- Sc5InAlN7 [R3m]: HISS computed min. direct gap 3.145 eV
- Al3W3NbTa2Ti3 [Cmm2]: DFT-PBEsol volume 16 Å³ per atom
- GaTi3 [Pm-3n]: MS2 mean density of states in a window of roughly ±0.2 eV centred on EF 1.209 states/eV per atom
- MgLuNO [P4/mmm], +3% biaxial strain in the (110) plane: DFT-HSE06 computed min. direct gap 2.093 eV
- CuFr5O2S [P4/mmm]: DFT-r2SCAN electron band mass 0.44 m₀
- PtPd5V2 [I4/mmm]: DFT-r2SCAN volume 15 Å³ per atom
- Cu3AgLa2 [Pmm2]: DFT-r2SCAN λ 0.461, electron mean free path (EMFP) at 300 K 5.669 nm
- NbWS4 [P2/m]: rVV10 (remark: doubtful: the cell and its end members may not have kept one structure) ΔE_mix vs. P-3m1 NbS2 and P-3m1 WS2 -0.565 meV/atom
- ordered Co2Hf0.5Zr0.5Ge2 [Cmmm]: BEEF-vdW E_form -0.4 eV atom⁻¹
- ordered AuAlS0.5Te0.5Se [C2]: MS0 E_form -0.5 eV atom⁻¹
- CsAt [Pm-3m]: DFT-r2SCAN average high-frequency dielectric constant 3.392, long-wavelength index of refraction (isotropic average) 1.842, refractive index difference ne − no 0.000
- AlBN2 [Pmn21]: DFT-r2SCAN (remark: without LO-TO splitting) maximum zone-center phonon frequency (no LO-TO splitting) 997 cm^-1
- delafossite PdCoO2: DFT-HSE06 E_form -1.1 eV atom⁻¹
- InAuY2 [P4/mmm]: AM05 (remark: doubtful) average band velocity magnitude at EF 4.202 10⁵ m/s
- 10H-ZnS [P63mc], -0.75% biaxial strain in the (11-20) plane: DFT-PBEsol volume 19 Å³ per atom; vs experimental value: unstrained ZnS (10-layer polytype, P63mc): volume 19.76 Å³/atom (diffraction)
- HgMg2Ge [Fm-3m]: DFT-HSE06 volume 20 Å³ per atom